{"compound": "RuPtAgTi", "space_group": "F-43m", "method": "DFT (r2SCAN)", "bulk modulus [GPa]": 205}
{"compound": "rock-salt NaF", "space_group": "Fm-3m", "method": "DFT (PBEsol)", "bulk modulus [GPa]": 49, "experiment": "bulk modulus 48.3 GPa (298 K, ultrasonic pulse superposition)"}
{"compound": "baddeleyite-type TiO2", "space_group": "P21/c", "method": "DFT (PBEsol)", "bulk modulus [GPa]": 198, "experiment": "bulk modulus 290 GPa (powder, high-pressure X-ray diffraction)"}
{"compound": "half-Heusler LiAlSi", "method": "DFT (PBEsol)", "bulk modulus [GPa]": 66}
{"compound": "rutile germanium dioxide", "method": "DFT (PBEsol)", "bulk modulus [GPa]": 229, "experiment": "bulk modulus 258 GPa (argutite, isothermal)"}
{"compound": "A15 V3Ir", "method": "DFT (PBEsol)", "bulk modulus [GPa]": 260}
{"compound": "NiAgCu2", "space_group": "I4/mmm", "method": "PET-OMat-S (machine-learned potential)", "bulk modulus [GPa]": 140}
{"compound": "Ca2TeS", "space_group": "P4/mmm", "method": "DFT (PBEsol)", "bulk modulus [GPa]": 48}